Calculated properties

PBE0 predicts that zircon-type CrYO4 has a spin magnetic moment μS on the chromium atom of 0.76 μ_B.
PBE predicts that Pb2KCl5 (#14) (remark: it relaxed far from the starting structure) has an atomic volume of 29.3 A^3/atom. Experimentally, Pb2KCl5 (P21/c) has a volume of 27.44 Å³/atom (diffraction).